Computed values

| Crystal | Symmetry | Case | Functional | Remark | Result | expt. |
|---|---|---|---|---|---|---|
| IrAlO4 | Cmmm, orthorhombic | - | MS0 | - | theoretical band gap Eg 0.00 eV | - |
| TaRh2B4 | Immm, orthorhombic | [001] axis strained uniaxially by -1.5% | HSE06 | - | mean atomic volume 9.3 A^3/atom | - |
| KNaC2N2 | C2/c, monoclinic | - | PET-OMAD-S (machine-learned potential) | doubtful: the cell and its end members may not have kept one structure | enthalpy of mixing ΔH_mix from the Pmmn end members NaCN and KCN -3.172 meV/atom | - |
| Zr2VB4 | Immm | - | HSE06 | - | mean atomic volume 10.9 A^3/atom | - |
| Cu3Au-type NbIr3 | - | - | r2SCAN | - | lattice parameter a 3.904 Å; volumetric mass density 18.69 g/cm^3; mean nearest-neighbour distance 2.760 Å | a = 3.893 Å (diffraction), density 18.8 g/cm³ (L12) |
| CdZnSnSe4 | I-4, tetragonal | - | PBEsol | - | formation energy per atom -0.48 eV atom⁻¹ | - |
| Bi2WO6 (bismuth tungstate) | Aea2, orthorhombic | [010] axis strained uniaxially by -1.5% | HSE06 | - | theoretical direct band gap 3.284 eV | - |
| Mg2HfTiN4 | P2/m, monoclinic | - | PBEsol | doubtful | electron effective mass 0.38 m₀ | - |
| Cd4SeS2Te | Cm, monoclinic | - | HISS | - | harmonic average of the effective mass of holes over crystal directions 0.355 m₀ | - |
| Mo2Ru4AgAl | R-3m | -2.4% uniaxial strain along [0001] | LDA | - | theoretical band gap Eg 0.00 eV | - |
| YWN3 | R3c | -1% uniaxial strain along [11-20] | r2SCAN | - | total energy per atom referenced to zero strain 0.467 meV/atom; applied uniaxial stress (σ > 0 for tension) -1.560 GPa | - |
| Sc2SSe2 | Immm | - | PET-OMat-S+D3(BJ) (machine-learned potential) | without LO-TO splitting | highest optical phonon frequency at Γ 298 cm^-1 | - |
| K3NaSiCN4 | Cm, monoclinic | - | r2SCAN | - | direction-averaged optical dielectric constant 2.937; direction-averaged n(0) 1.714 | - |
| MnPd2 | C2/m, monoclinic | - | PBEsol | not the ground state | vL (polycrystal) 4.948 km s⁻¹; transverse sound velocity vt of the polycrystalline aggregate 2.485 km s⁻¹; Debye characteristic temperature from elastic data 341.0 K | - |
| Cs3AuBr2 | I4/mmm, tetragonal | - | LDA | - | direction-averaged optical dielectric constant 2.965; direction-averaged n(0) 1.722; signed birefringence (nε − nω) -0.025 | - |
| Ca4Rh2NiPdZn2 | Cm | - | r2SCAN | - | average nearest-neighbor distance around Pd (CN = 10) 2.892 Å; average nearest-neighbor distance around Ni (CN = 10) 2.846 Å | - |
| LaFe2 | Fd-3m, cubic | - | mTASK | - | electronic density of states near the Fermi level (within about 0.2 eV) 0.815 states/eV per atom; spin polarisation of the electronic states near the Fermi level -47.75 %; largest atomic spin magnetic moment 2.603 μ_B | - |
| KGaSnS4 | I-4 | -0.75% biaxial strain in the (001) plane | PET-MAD-S 1.6 (machine-learned potential) | - | mean atomic volume 28.1 A^3/atom | - |
| CdZnS2 | I-42d, tetragonal | - | HSE06 | - | theoretical direct band gap 2.620 eV | - |
| Sn2TaNbO7 | Cm | +2% uniaxial strain along [001] | r2SCAN | - | mean transverse strain ε_trans -0.586 % | - |
| Cu2MnSnTeSe3 | Cm, monoclinic | - | LDA | doubtful: it includes the strain energy of another functional's geometry | formation energy per atom -0.11 eV atom⁻¹ | - |
| SrHfAs2O8 | P-3m1, trigonal | - | PBEsol | - | lowest Γ-point phonon frequency excluding acoustic modes (imaginary reported as negative) -69.34 cm^-1; direction-averaged optical dielectric constant 3.375; direction-averaged n(0) 1.837; signed birefringence (nε − nω) -0.018 | - |
| InGaAl2N3As | Pm, monoclinic | - | HSE06 | - | formation energy per atom -0.36 eV atom⁻¹ | - |
| Mo2O2I7Br | P1, triclinic | - | r2SCAN+rVV10 | doubtful: this method may have relaxed the cell to another structure than the given one | lowest Γ-point phonon frequency excluding acoustic modes (imaginary reported as negative) 47.69 cm^-1 | - |